TPSS predicts that Ge2HfTiO6 in #225 (remark: doubtful) has a directionally averaged hole effective mass (harmonic mean) of 1.546 m_0.

HSE06@PBE gives AlGaInP3 in #8 (biaxial ε∥ = +1.5%, (100) plane) a computed Eg^dir of 2.046 eV.

PBE predicts that V3MnLi2O8 in #186 (+3% [1-100]/[0001] shear strain) has a mean nearest-neighbour (NN) spacing of 1.917 Å, a minimum first-shell distance around O of 1.806 Å and a maximum distance from O to its first-shell neighbors of 2.286 Å.

LDA predicts that SnSrO3 in #127 has an electron band mass of 0.29 m_0.

MACE-MPA-0 (machine-learned potential) predicts that Co5IrTi2 in #38 has a cell volume per atom of 12.3 Å3/atom.

PBE predicts that HgCdSe2 in #115 has a cell volume per atom of 30.6 Å3/atom.

HSE06@PBE gives CsCl-type RbI (+2% biaxial (001) strain at constant perpendicular cell length) a computed bandgap energy of 4.29 eV. In the lab, unstrained RbI (rocksalt, Fm-3m) shows a band gap of 6.1 eV.

LDA predicts that NiFeB2 in #13 has a net magnetic moment μ of 0.06 μ_B/atom.

PBE predicts that SnPb2Se3 in #164 (under 1 GPa pressure) (remark: without LO-TO splitting) has a maximum zone-center phonon frequency (no LO-TO splitting) of 151 cm-1.

PBE predicts that AlScN2 in #156 (under 12 GPa pressure) has a ΔV/V of -6.713 %.

PBE predicts that Al2B3N5 in #8 (biaxial ε∥ = -4.5%, (001) plane) has a maximum distance from N to its first-shell neighbors of 1.487 Å and a (001) out-of-plane strain of 1.223 %.

PBE+D3(BJ) predicts that 2H-SnS2 (biaxial ε∥ = +0.8%, (0001) plane) has a cell volume per atom of 22.8 Å3/atom.